We ran r2SCAN+rVV10 on Cd9Te8Cl2 (C2) and found that its ΔEf is -0.6 eV atom⁻¹.
When SrPdP (strontium palladium phosphide) (P-6m2) is calculated with DFT-r2SCAN, the ΔEf is -1.1 eV atom⁻¹.
We ran DFT-r2SCAN on LiScBe2Ge2 (lithium scandium beryllium germanide) (P63/mmc) and found that its ΔEf is -0.4 eV atom⁻¹.
When Li2NpS3 (Cmmm) is calculated with DFT-r2SCAN, the ΔEf is -1.7 eV atom⁻¹.
Experimentally, NaOH (rhombic, Cmcm) has a formation enthalpy of -425 kJ/mol (298 K). We ran DFT-r2SCAN on NaOH (R3m) and found that its ΔEf is -1.4 eV atom⁻¹.
When Cd2ScTaO6 (cadmium scandium tantalum oxide) (P21/c) is calculated with DFT-r2SCAN, the ΔEf is -2.6 eV atom⁻¹.
When Bi2HgSe2Br4 (C2/m) is calculated with DFT-r2SCAN, the ΔEf is -0.6 eV atom⁻¹.
We ran DFT-r2SCAN on YZnGe (P-6m2) and found that its ΔEf is -0.8 eV atom⁻¹.
In experiments on Ga2S3 (Cc), the formation enthalpy is -516 kJ/mol (298 K, thermochemical tables). We ran DFT-r2SCAN on Ga2S3 (Cm) and found that its ΔEf is -0.8 eV atom⁻¹.
We ran r2SCAN+rVV10 on Li2SeI6 (C2/m) and found that its ΔEf is -0.5 eV atom⁻¹.
When ordered K0.5Li0.5AlSb (P-6m2) is calculated with r2SCAN+rVV10, the ΔEf is -0.4 eV atom⁻¹.
We ran r2SCAN+rVV10 on Na2ZnH4 (sodium zinc hydride) (I4/mmm) and found that its ΔEf is -0.2 eV atom⁻¹.
When NbNiB2 (Pnma) is calculated with DFT-r2SCAN, the ΔEf is -0.7 eV atom⁻¹.
We ran DFT-r2SCAN on CsPd4CdP2 (cesium palladium cadmium phosphide) (P4/mmm) and found that its ΔEf is -0.4 eV atom⁻¹.
When AgBiSn3Te5 (silver bismuth tin telluride) (R3m) is calculated with r2SCAN+rVV10, the ΔEf is -0.2 eV atom⁻¹.
We ran DFT-r2SCAN on IrP (iridium phosphide) (Pnma) and found that its ΔEf is -0.5 eV atom⁻¹.